{"compound": "alpha-Zn2V2O7", "system": "[010]–[100] shear strain: +1.5%", "method": "GGA-PBEsol", "static dielectric constant ε0": 10, "experimental value": "unstrained Zn2V2O7 (C2/c): static permittivity = 9.67 (polycrystal, microwave dielectric measurement)"}